Computed values

compound & symmetry & case & experimental value & theory & calculated direct band gap [eV] \\
\hline
GaAlS3 & Cm & - & - & HSE06@PBE & 2.346 \\
HgIn$_{2}$S$_{4}$ & I$\bar{4}$ & at 2 GPa & HgIn2S4 (Fd-3m) at ambient pressure: smallest direct gap = 1.75 eV (optical reflection) & PBEsol & 1.010 \\
CdHgSe$_{3}$Zn & P3m1 & - & - & HSE06 & 0.478 \\
rock salt FNa & - & - & band gap = 11.5 eV & TPSS & 6.641 \\